InTe (P63/mmc) (on the lattice of InSe) was studied in LDA (remark: without LO-TO splitting), where its maximum zone-center phonon frequency (no LO-TO splitting) equals 247 cm⁻¹.
ordered SnS1.75Se0.25 (Cm, No. 8) (+1.5% isotropic strain within the (100) plane) was studied in PBE+D3(BJ), where its volume per atom equals 23.3 A^3/atom.
Within PBEsol, Ga2InSb3 (P63mc, No. 186) is found to have a volume per atom of 30.6 A^3/atom.
LuGe2TaO6 (P4/mmm) was studied in mBJ, where its calculated band-gap energy equals 0.71 eV.
Within RPBE, Hf3NbO8 (P-4m2, No. 115) (remark: doubtful: the average over energy may be far from the value at the Fermi level itself, and can even change the other way) is found to have a DOS within ~0.4 eV of EF of 0.260 states/eV per atom.
Within HSE06@PBE, ordered Ge0.8Si0.2 (C2/m, No. 12) (+0.8% isotropic strain within the (100) plane) is found to have a calculated band-gap energy of 0.60 eV. In the lab, unstrained Ge0.8Si0.2 (diamond, random alloy, Fd-3m) shows a band gap of 0.85 eV (300 K).
ordered Cd0.25Hg0.75S (P3m1, No. 156) was studied in WC, where its E_f equals -0.31 eV/atom.
Within Stillinger-Weber (force field), Zn3SSeTe (P3m1) (+1.5% biaxial strain in the (0001) plane) is found to have a volume per atom of 24.3 A^3/atom.
Ag3Co3Sn2 (R3m, No. 160) (ferromagnetic order) was studied in PBE, where its a equals 4.449 angstrom, its lattice parameter c equals 22.21 angstrom, its density ρ equals 9.652 g cm⁻³ and its ⟨dNN⟩ equals 2.672 angstrom.
InGa7Se7S (P3m1) (+0.75% shear strain between [1-100] and [0001]) was studied in HSE06@PBE, where its calculated direct band gap equals 1.611 eV.
MnNiRhSn (F-43m, No. 216) (+3% biaxial (111) strain at constant perpendicular cell length) was studied in PET-OMat-S (machine-learned potential), where its strain energy Es equals 27.18 meV per atom and its mean in-plane normal stress in the tension-positive convention equals 9.047 GPa.
Within LDA, molybdenum ditelluride (P21/m, No. 11) (+2% isotropic strain within the (001) plane) is found to have a DOS within ~0.4 eV of EF of 0.378 states/eV per atom, a strain energy Es of 9.126 meV per atom and a mean in-plane normal stress in the tension-positive convention of 2.898 GPa.
Within r2SCAN, a two-dimensional crystal of vanadium(III) oxybromide (ε_biax = +0.75% in plane) is found to have a ⟨dNN⟩ of 2.161 angstrom, a vertical distance between the top and bottom atoms of 5.462 angstrom, a shortest V–X distance (X in the first shell) of 1.978 angstrom and a d_max from V to its first coordination shell of 2.114 angstrom.
GaAlSe3 (R-3) was studied in PBEsol, where its density ρ equals 5.328 g cm⁻³, its ⟨dNN⟩ equals 2.514 angstrom, its a equals 6.435 angstrom, its lattice parameter c equals 17.40 angstrom and its average distance from the Se site to its 4 nearest neighbors equals 2.577 angstrom.
Ga4NPAs2 (Amm2) was studied in PW91 (remark: doubtful), where its DOS within ~0.4 eV of EF equals 0.102 states/eV per atom.
cesium silver antimony bromide double perovskite (Fm-3m, No. 225) was studied in PBE0@PBE, where its calculated band-gap energy equals 2.29 eV. As measured, it has a band gap of 1.64 eV (double perovskite, indirect).